{"formula": "triclinic CH₇F₅N₆O₂S", "sg": "No. 2", "case": "under an applied pressure of 1 GPa", "xc": "mBEEF", "remark": "doubtful", "average electron effective mass [mₑ]": 8.94}
{"formula": "hexagonal Zr₆GaSi", "sg": "No. 187", "xc": "optB88-vdW", "N(E) within ~0.2 eV of EF [states/eV per atom]": 0.647}
{"formula": "triclinic C₁₈H₄Cl₄As₄S₄", "sg": "No. 2", "xc": "r2SCAN+D4", "average electron effective mass [mₑ]": 3.11}
{"formula": "monoclinic KTi₂PbO₆", "sg": "No. 15", "xc": "r2SCAN", "ρ [g/cc]": 4.591, "mean NN distance [Å]": 1.953, "lattice parameter a [Å]": 10.70, "b [Å]": 10.11, "cell length c [Å]": 6.118, "lattice angle β of the conventional cell [degrees]": 106.7}
{"formula": "trigonal Na₂Ta₂Se₃S", "sg": "No. 156", "xc": "r2SCAN", "hole effective mass mh* harmonically averaged over directions [mₑ]": 0.661}
{"formula": "monoclinic BaSbO₃", "sg": "No. 12", "xc": "rSCAN", "calculated energy gap [eV]": 1.0, "observed": "BaSbO3 (breathing-distorted cubic perovskite, Fm-3m): smallest direct gap = 2.54 eV (powder, 300 K, diffuse reflectance spectroscopy)"}
{"formula": "tetragonal LaLuAl₂O₆", "sg": "No. 123", "xc": "r2SCAN+SOC", "calculated direct band gap [eV]": 4.157}
{"formula": "orthorhombic BeHgGe₂N₄", "sg": "No. 21", "xc": "LAK", "N(E) within ~0.2 eV of EF [states/eV per atom]": 0.124}
{"formula": "tetragonal ScPt₅Sb", "sg": "No. 123", "case": "under an applied pressure of 1.5 GPa", "xc": "HSE06", "N(E) within ~0.2 eV of EF [states/eV per atom]": 0.087}
{"formula": "orthorhombic BaCaMg₄As₄", "sg": "No. 65", "xc": "SCAN", "V/N [Å3/atom]": 24}
{"formula": "WMoS₃Se", "case": "two-dimensional (2D) nanosheet, +2% in-plane uniaxial strain perpendicular to the shortest lattice vector", "xc": "HSE06", "average electron effective mass [mₑ]": 0.33}
{"formula": "tetragonal Mg₂GeO₄", "sg": "No. 122", "case": "(001) biaxial strain, ε = +3%", "xc": "TASK", "calculated energy gap [eV]": 5.6, "observed": "Mg2GeO4 (spinel, Fd-3m): optical gap = 5.1 eV (film, spectroscopic ellipsometry)"}